Al3PAs2 (space group P3m1) / PBE+D3(BJ) / isotropic aggregate VS: 3.643 km s⁻¹ / elastic-constant Debye temperature TD: 430.6 K
Mg2Zn5O7 (space group Cm), -2.4% biaxial strain in the (001) plane / GGA-PBEsol / lattice constant a: 13.63 Å / lattice parameter b: 3.161 Å / length of lattice vector c: 8.000 Å / volumetric mass density: 5.008 g/cc / nearest-neighbor distance averaged over all atoms: 1.954 Å / shortest O–X distance (X in the first shell): 1.943 Å
Fe7Co (space group P-6m2), P = 4 GPa / r2SCAN+rVV10 / V/N: 9.7 Å³/atom
LiScF4 (space group R-3m) / SevenNet-0 (machine-learned potential) (remark: without LO-TO splitting) / top zone-centre optical mode: 470 1/cm
La2RuAlO6 (space group P4/mmm) / RPBE / DOS at EF: 0.376 states/eV per atom
caesium tetrabromozincate (space group Pnma) / HSE06@PBE / calculated minimum direct energy gap: 5.063 eV
fcc Ir (space group Fm-3m), at 4 GPa / GGA-PBE / density of electronic states g(E) within roughly 0.2 eV on either side of the Fermi level: 0.923 states/eV per atom / Fermi-surface average of vF: 7.861 10⁵ m/s
SbSI (space group Pnma) / LDA / calculated bandgap: 1.45 eV [experiment: band gap 1.89 eV (paraelectric orthorhombic Pnma, single crystal, 300 K, optical absorption spectroscopy)]
RuRhCo2 (space group P3m1) / GGA-PBEsol / magnetic moment per atom: 0.75 μ_B/atom
NaSb (space group P21/c), +3% axial strain in the [100] direction / GGA-PBE / conduction-band effective mass: 0.24 m_0
LaScTa2O8 (space group Cm) / SevenNet-0 (machine-learned potential) / lowest zone-center optical phonon frequency (negative if imaginary): 63.83 1/cm
RuCoIr2Si8 (space group P2/m), -1.5% axial strain in the [010] direction / PET-OMAD-S (machine-learned potential) / V/N: 14.4 Å³/atom
ordered Sn0.5Ge0.5 (space group C2/m), (010) biaxial strain, ε∥ = +4.5%, ε⊥ = 0 / PET-OMat-S (machine-learned potential) (remark: without LO-TO splitting) / top zone-centre optical mode: 148 1/cm
AgGaSeTe (space group R3m) / PBE+D3(BJ) / volumetric mass density: 6.423 g/cc / nearest-neighbor distance averaged over all atoms: 2.570 Å / lattice constant a: 3.676 Å
Mg3Cu3Sb4 (space group P-43m) / LDA / V/N: 23.6 Å³/atom
NbTi3O8 (space group P2/m), +1% (010) biaxial strain / r²SCAN (remark: doubtful) / density of electronic states g(E) within roughly 0.4 eV on either side of the Fermi level: 0.302 states/eV per atom
Cd2HgS3 (space group Imm2), (001) biaxial strain, ε∥ = -2.25%, ε⊥ = 0 / PBE+rVV10L / calculated minimum direct energy gap: 0.572 eV
ordered Al0.5In1.5NAs (space group Pm), -1.5% axial strain in the [100] direction / GGA-PBEsol / density of electronic states g(E) within roughly 0.2 eV on either side of the Fermi level: 0.124 states/eV per atom / E_strain: 0.573 meV/atom / axial stress under uniaxial loading (tensile positive): -0.625 GPa
MgYAuCd (space group F-43m), on the lattice of MgYAuIn / GGA-PBE / calculated bandgap: 0.00 eV
trisodium arsenide (space group P63/mmc), at the lattice parameters of Na3Sb / GGA-PBEsol / K0: 12 GPa [experiment: unstrained Na3As (α, P63/mmc): bulk modulus 24.5 GPa]
wurtzite cadmium monosulfide, -1% axial strain in the [11-20] direction / GGA-PBEsol / lattice constant a: 4.134 Å / length of lattice vector c: 6.737 Å / volumetric mass density: 4.847 g/cc / nearest-neighbor distance averaged over all atoms: 2.522 Å / shortest S–X distance (X in the first shell): 2.522 Å / longest S–X distance (X = first-shell neighbor): 2.528 Å [experiment: unstrained CdS (wurtzite, P63mc): a = 4.14, c = 6.75 Å, density 4.8261 g/cm³ (298 K, X-ray density)]
Mn2PBiS6, two-dimensional structure / LDA / magnetic moment per atom: 0.75 μ_B/atom
Mn3FeP4 (space group Pm), (010) biaxial strain, ε∥ = +1.5%, ε⊥ = 0 / MACE-MPA-0 (machine-learned potential) / E_strain: 8.289 meV/atom / mean biaxial stress (tension positive): 7.408 GPa
SrSbBr (space group Fdd2) / AM05 / formation enthalpy: -1.01 eV atom⁻¹